Compound & Space group & System & Functional & Remark & Atomic volume [Å³ per atom] & observed \\
\hline
AgSbSe2 & P3m1, #156 & - & PBE & - & 31.1 & - \\
Ta & Im-3m & - & EAM (force field) & - & 18.0 & volume = 18.06 Å³/atom (diffraction) \\
Fe2Mo & P63/mmc & - & CHGNet 0.3.0 (machine-learned potential) & - & 12.1 & - \\
SnGe2 & C2/m, #12 & (001) in-plane biaxial strain of +3% & PBEsol & - & 27.6 & - \\
Hf2P & P-62m, #189 & (0001) in-plane biaxial strain of +3% & r2SCAN & - & 18.1 & - \\
YScN2 & P4/mmm & +1.6% uniaxial strain along [110] & PET-MAD-S 1.6 (machine-learned potential) & - & 13.3 & - \\
pyrochlore La2Zr2O7 & - & - & PET-OMAD-S+D3(BJ) (machine-learned potential) & - & 14.1 & volume = 14.26 Å³/atom (diffraction) \\
HfMn6Sn6 & P6/mmm & +1.5% uniaxial strain along [0001] & PET-OMat-S (machine-learned potential) & - & 17.7 & - \\
K2TiMoO6 & P4/mmm, #123 & - & PET-OMat-S (machine-learned potential) & - & 12.4 & - \\
BaSrHfZrO6 & P4/nmm, #129 & - & r2SCAN & - & 14.4 & - \\
SnSe & P42/mmc, #131 & - & LDA & - & 28.4 & SnSe (Fm-3m): volume = 27.27 Å³/atom (diffraction) \\
2H-GaP & - & -0.8% [0001] uniaxial strain & GFN1-xTB (tight binding) & - & 22.4 & unstrained GaP (F-43m): volume = 20.24 Å³/atom (diffraction) \\
B4AlNP4 & R3m & - & r2SCAN & - & 11.6 & - \\
PtBiSb & R3, #146 & (0001) in-plane biaxial strain of -0.5% & PBEsol & - & 23.8 & - \\
ordered Ge0.5Si0.5C & P-6m2, #187 & +0.5% [0001] uniaxial strain & vdW-DF-cx & - & 15.1 & - \\
Ag2PbGeS4 & Ama2, #40 & - & MACE-MPA-0 (machine-learned potential) & - & 23.1 & - \\
GeScSbTe4 & R3m, #160 & - & rev-vdW-DF2 & - & 30.0 & - \\
MoVS3Te & P3m1 & - & PBE+D3(BJ) & - & 18.3 & - \\
Ga3PAs2 & Pmm2, #25 & - & GFN1-xTB (tight binding) & - & 23.5 & - \\
YGe2InTe5 & P3m1 & - & LDA & - & 28.6 & - \\
AsAl2BN4 & Cm, #8 & - & PBE+D3(BJ) & - & 9.4 & - \\
MnS2 & Pa-3, #205 & antiferromagnetic order between adjacent (001) planes & PBEsol & - & 13.5 & - \\
Ge6Sn2Se7Te & Pm, #6 & (001) in-plane biaxial strain of -1.5% & PBEsol & doubtful: it relaxed to a cell whose proportions differ from the given one's by over 8% & 23.1 & - \\
ZrMoSi4 & P2 & - & PBE & - & 15.0 & - \\